DFT results

According to r2SCAN+rVV10, Cd5Ga2Sb2S5 (space group Imm2) has an incompressibility of 58 GPa.
At the r2SCAN+rVV10 level, CdSnSe3 (space group C222_1) shows a volume of 29.6 Å³ per atom.
According to r2SCAN meta-GGA, Sc2Au3Ga5 (space group Cmc2_1) has a net magnetization of 0.00 Bohr magnetons per atom.
At the PBEsol, with the gap widened to HSE06's level, InGeS (space group P-3m1) (carriers: holes) shows an ion-clamped dielectric constant (E_g increased to the HSE06 value) of 8.7 and a total (electronic + ionic) dielectric constant with the gap shifted to that of HSE06 of 10.8.
According to r2SCAN meta-GGA, CaAl4Ti5N10 (space group P3m1) has a density of 4.27 g/cm³, a decomposition energy (negative if stable) of 42 meV/atom, a cohesive energy per atom of 6.10 eV atom⁻¹ and a D(E_F) of 0.25 per eV per atom.
At the HSE06 hybrid DFT level, MgPtTeO6 (space group P321) shows an E_f of -1.21 eV atom⁻¹.
According to HSE06 hybrid DFT, HfTiO4 (space group Pbcn) has a calculated E_gap of 4.02 eV. As measured, HfTiO4 (orthorhombic, Pbcn) has an optical gap of 3.42 eV (film, as deposited, indirect allowed transition, XPS Hf:Ti 0.48:0.52, optical absorption).
At the r2SCAN+rVV10 level, the (110) surface of La3BiSe3 (space group Pm-3m) shows a specific surface energy of 0.52 J/m^2.
At the r2SCAN meta-GGA level, LuHfCN (space group P4/mmm) shows a shear modulus of 178 GPa and a Young's modulus of elasticity of 417 GPa.
At the r2SCAN meta-GGA level, Co2Fe4TeSe5 (space group Pm) shows a largest atomic magnetic moment of 3.13 μ_B and a magnetic polarization J of 0.00 T.
At the r2SCAN meta-GGA level, ZnMoO4 (space group C2/m) shows a volume of 12.6 Å³ per atom. In experiments on ZnMoO4 (P-1), the volume is 14.27 Å³/atom (diffraction).
At the a photodiode's simulation (drift-diffusion, with HSE06's gap and AMSET on r2SCAN's bands) level, MgZnO2 (space group I4_1/amd) (wavelength: 193, thickness: 1200, diameter: 40, bias: 3, gap: HSE06, bands: semilocal) shows a photodetector bandwidth of 16.09 GHz, a quantum efficiency η at λ = 193 nm of 100 %, a bandwidth × quantum efficiency of 16.09 GHz and a photodiode saturation current density of 2536.5 A/cm².
At the r2SCAN meta-GGA level, Na3BeF5 (space group P-43m) shows a volume of 12.3 Å³ per atom.
At the r2SCAN meta-GGA level, CuGaSi2As4 (space group I-4) shows an E_f of -0.21 eV atom⁻¹.
According to HSE06 hybrid DFT, BeTe (space group P4_2/mnm) has a calculated smallest direct gap of 2.97 eV. As measured, BeTe (F-43m) has a smallest direct gap of 4.1 eV (298 K).
At the r2SCAN+rVV10 level, the (001) surface of Zr2Co2SnTe (space group P-4m2) (no spin) (remark: may be polar) shows a specific surface energy of 2.21 J/m^2.
According to r2SCAN+rVV10, In5Al4P9 (space group I-4m2) has an E_f of -0.51 eV atom⁻¹.
At the Boltzmann equation in r2SCAN level, AlAsO4 (space group Cmmm) (temperature: 300) shows an average κ_L (r2SCAN, 300 K) of 49.0 W/(m·K), a lattice thermal conductivity along the least conductive direction at 300 K (BTE, r2SCAN) of 25.69 W/(m·K), a κ_ph anisotropy ratio (max/min, 300 K, r2SCAN-BTE) of 2.70, a ⟨Γ/ω⟩ (phonon BTE, r2SCAN, 300 K) of 0.78 % and a relative coherence contribution to the lattice thermal conductivity at 300 K (BTE, r2SCAN) of 0.69 %.
According to r2SCAN meta-GGA, Ca3Ga2Si3O12 garnet has a CB to CB+1 separation ΔE at the CBM k-point of 0.99 eV, a minimum splitting between the top two valence bands near the VBM of 0.00 eV, a minimum eigenvalue of the hole effective-mass tensor of 7.41 m₀, a hole effective mass in the heaviest direction of 7.41 m₀, an abs(E_v↑ − E_v↓) of 0.00 eV and a splitting between the top two valence bands at the VBM of 0.00 eV.
At the r2SCAN meta-GGA level, a (100) slab of AuHg2 (space group I4/mcm) (remark: perhaps lowered by a distortion) shows a specific surface energy of 0.41 J/m^2.
At the r2SCAN+rVV10 level, Ga2Te5 (space group I4/m) shows a density of 5.87 g/cm³, a decomposition energy (negative if stable) of -15 meV/atom and a cohesive energy per atom of 2.94 eV atom⁻¹. Experimentally, it has a density of 5.85 g/cm³ (tetragonal, single crystal, directly measured density).
At the linear response in r2SCAN level, ScPt2Si (space group Cmcm) shows an e-ph coupling parameter λ from the r²SCAN meta-GGA of 0.35.
At the G₀W₀@r2SCAN level, ZrV (space group Pm-3m) shows a G0W0 electron lifetime at 2 eV of 6.0 fs, a hot-electron inelastic mean free path at 2 eV calculated with G0W0 of 1.3 nm, a hot-electron inelastic mean free path at 5 eV calculated with G0W0 of 0.4 nm, a τ_h at 2 eV (G₀W₀) of 6.7 fs and an inelastic scattering length of holes at 2 eV in the G0W0 approximation of 1.4 nm.
According to r2SCAN with the gap of HSE06, with independent particles, Sn3WO6 (space group C2/m) has an Im(ñ) of the film at 193 nm of 1.13 and a film RI at 193 nm of 2.32.
At the HSE06 hybrid DFT level, MgZrTe2 (space group P6_3/mmc) shows a calculated E_gap of 0.00 eV.
At the r2SCAN meta-GGA level, Hf2Pt4InSn (space group P-3m1) shows a density of 15.36 g/cm³, a decomposition energy (negative if stable) of 112 meV/atom, a cohesive energy per atom of 6.06 eV atom⁻¹ and a D(E_F) of 0.17 per eV per atom.
At the r2SCAN+rVV10 level, Li4BaSe3 (space group R-3m) shows a density of 3.72 g/cm³, a decomposition energy (negative if stable) of 29 meV/atom and a cohesive energy per atom of 3.74 eV atom⁻¹.
At the r2SCAN meta-GGA level, Ba4BiSb3O12 (space group R-3) shows a net magnetization of 0.00 Bohr magnetons per atom.
At the Boltzmann equation in the hybrid HSE06 level, Cu5ZnO8 (space group I-4m2) (remark: without scattering by spins) shows a max-to-min anisotropy ratio of the phonon thermal conductivity at 300 K from HSE06 BTE calculations of 1.31, a HSE06 Boltzmann-transport lattice thermal conductivity κ_l along the poorest-conducting direction at 300 K of 9.01 W/(m·K) and an average lattice thermal conductivity at 300 K from the Boltzmann transport equation (HSE06) of 10.87 W/(m·K).
At the r2SCAN meta-GGA level, TiGe2O6 (space group Cmmm) shows a shear modulus of 137 GPa and a Young's modulus of elasticity of 346 GPa.
According to rev-vdW-DF2, Sb6Te13 (space group P-3m1) has a net magnetization of 0.00 Bohr magnetons per atom.
According to HSE06 hybrid DFT, Ba4Zr3TiO12 (space group I4mm) has a calculated E_gap of 4.19 eV.